Q: What does r2SCAN give for Mg2Mo4NiRh5 (I4/mmm, tetragonal) (biaxially strained by +2% in the (001) plane, cell otherwise fixed)?
A: The density of states within about 0.4 eV of the Fermi level is 0.698 states/eV per atom and the mean in-plane stress, positive in tension is 8.866 GPa.

Task: estimate the r2SCAN result for Zr5Te4 (I4/m, tetragonal) (biaxial ε∥ = +0.8%, (001) plane).
Answer: lattice constant a 10.95 Å, lattice constant c 3.857 Å, density 6.945 g/cm³, mean distance to the nearest neighbour 2.955 Å, shortest distance from Te to its first shell of neighbours 2.936 Å and longest distance from Te to its first shell of neighbours 3.107 Å
Experiment gives unstrained Zr5Te4 (I4/m) a = 10.766, c = 3.842 Å (293 K, diffraction).

Task: estimate the r2SCAN result for ordered K0.75Na0.25Cl2F (I4/mmm, tetragonal).
Answer: hole mass (harmonic mean over directions) 2.016 m_e

Q: What does HSE06 give for Tl3AsTe3 (R3m)?
A: The theoretical band gap is 0.16 eV.

Task: estimate the PBEsol result for ordered Zr0.5Ti0.5S (Pmma, orthorhombic).
Answer: density of states within about 0.2 eV of the Fermi level 0.470 states/eV per atom

Q: What does r2SCAN give for ordered Sr2Sn0.75Ge0.25P2 (P1, triclinic) (remark: doubtful: it includes the strain energy of another functional's geometry)?
A: The formation energy is -0.95 eV/atom.

Task: estimate the r2SCAN result for PtPd3Ni4 (I4/mmm, tetragonal) (biaxial ε∥ = -3%, (001) plane).
Answer: density of states within about 0.2 eV of the Fermi level 1.168 states/eV per atom, spin polarisation near the Fermi level -75.76 % and largest spin moment on one atom 0.867 μB

Q: What does SCAN give for Mg2RuCu (P4/mmm, tetragonal) (biaxial ε∥ = +1%, (110) plane)?
A: The density of states within about 0.2 eV of the Fermi level is 0.445 states/eV per atom and the mean Fermi velocity is 4.712 10⁵ m/s.